HoPtSn (P-62m): calculated and measured properties

### Volume
| source | value | notes |
|---|---|---|
| DFT (PBE) | 21.76 Å³/atom | calculated |
| DFT (r2SCAN) | 21.34 Å³/atom | calculated |
| lab | 21.00 Å³/atom | diffraction |